First-principles data

With r²SCAN, we obtain for BeCd$_{5}$O$_{6}$ (P3m1) a cell volume per atom of 15 Å3/atom. Calculations on Al$_{6}$As$_{3}$Sb$_{2}$Bi (C2/m) with r²SCAN yield a cell volume per atom of 21 Å3/atom. With MACE-MPA-0 (machine-learned potential), we obtain for Zr$_{2}$AgAuZn$_{4}$ (Amm2) a cell volume per atom of 18 Å3/atom. Calculations on RhAu$_{8}$ (I4/mmm) (+1.5% uniaxial strain along [001]) with GGA-PBEsol yield a cell volume per atom of 17 Å3/atom. With GGA-PBEsol, we obtain for Ir2PtGa3 (P4/mmm) a cell volume per atom of 14 Å3/atom. With PET-OMat-S (machine-learned potential), we obtain for CrFe$_{5}$Al$_{2}$ (I4/mmm) (-1.2% uniaxial strain along [001]) a cell volume per atom of 11 Å3/atom. Calculations on PdAu$_{5}$In$_{2}$ (Pmm2) with GGA-PBEsol yield a cell volume per atom of 17 Å3/atom. With GGA-PBEsol, we obtain for MnPtNi4 (C2/m) a cell volume per atom of 12 Å3/atom. With HSE, we obtain for Ta2Si (I4/mcm) (-1.6% uniaxial strain along [100]) a cell volume per atom of 16 Å3/atom. Calculations on Pb$_{2}$Sn$_{2}$SeS$_{3}$ (I4/mmm) with GGA-PBEsol yield a cell volume per atom of 25 Å3/atom. Calculations on β-Ge$_{3}$N$_{4}$ (P6$_{3}$/m) with GGA-PBEsol yield a cell volume per atom of 13 Å3/atom. Calculations on A15 Mo3Al (Pm-3n) (+1.5% biaxial strain in the (111) plane) with EAM (force field) yield a cell volume per atom of 17 Å3/atom. With r²SCAN, we obtain for PdSn3 (Cmce) (+3% biaxial strain in the (100) plane) a cell volume per atom of 24 Å3/atom. In experiments on unstrained PdSn3 (Cmce), the volume is 22.45 Å³/atom (diffraction). Calculations on TaCo$_{4}$Au (F$\bar{4}$3m) with HSE (remark: doubtful) yield a cell volume per atom of 14 Å3/atom. With PET-MAD-S 1.6 (machine-learned potential), we obtain for V$_{2}$SiP$_{2}$S$_{2}$ (P$\bar{6}$m2) a cell volume per atom of 16 Å3/atom. With GGA-PBEsol, we obtain for NbTaAl (P6$_{3}$/mmc) a cell volume per atom of 17 Å3/atom. Calculations on Ti$_{2}$CoNi$_{2}$Si$_{4}$ (P$\bar{3}$m1) with r²SCAN yield a cell volume per atom of 14 Å3/atom. With rev-vdW-DF2, we obtain for ZrTe$_{2}$ (P6$_{3}$mc) (+2.4% uniaxial strain along [11-20]) a cell volume per atom of 31 Å3/atom. With r²SCAN-L, we obtain for ScGaN2 (R-3m) a cell volume per atom of 10 Å3/atom. With PET-OMAD-S (machine-learned potential), we obtain for Ca$_{2}$MgTe$_{3}$ (Immm) a cell volume per atom of 29 Å3/atom. With rev-vdW-DF2, we obtain for AgGa (Pm$\bar{3}$m) a cell volume per atom of 18 Å3/atom. In the lab, AgGa (Pm-3m) shows a volume of 15.94 Å³/atom (diffraction). Calculations on Sc$_{2}$CoCGe (C2/m) with r²SCAN yield a cell volume per atom of 14 Å3/atom. With GGA-PBEsol, we obtain for MnCo$_{3}$Pd (Imm2) (remark: doubtful) a cell volume per atom of 11 Å3/atom. Calculations on Pd$_{9}$NiCu$_{2}$ (P4/mmm) with GGA-PBEsol yield a cell volume per atom of 14 Å3/atom. Calculations on anti-La2O3-type Mg$_{3}$N$_{2}$ with SOGGA yield a cell volume per atom of 11 Å3/atom. With GGA-PBEsol, we obtain for Mo$_{3}$PtB$_{4}$ (Pmmm) (+1.5% uniaxial strain along [100]) a cell volume per atom of 10 Å3/atom. With HSE, we obtain for LaOs$_{2}$Ge$_{2}$ (I4/mmm) a cell volume per atom of 19 Å3/atom. Calculations on FeCo$_{3}$B$_{4}$ (Pm) with GGA-PBEsol yield a cell volume per atom of 8 Å3/atom. With HSE, we obtain for Co$_{2}$PtPdSi$_{2}$ (P$\bar{4}$m2) a cell volume per atom of 13 Å3/atom. Calculations on Pt5AgSi (P4/mmm) with optB88-vdW yield a cell volume per atom of 16 Å3/atom. With r²SCAN+D3(BJ)-ATM, we obtain for AgAl$_{2}$S$_{4}$ (P$\bar{4}$2m) (+1% biaxial strain in the (001) plane) a cell volume per atom of 22 Å3/atom. Calculations on Ti$_{2}$Pt$_{2}$In (P4/mbm) with GGA-PBEsol yield a cell volume per atom of 17 Å3/atom.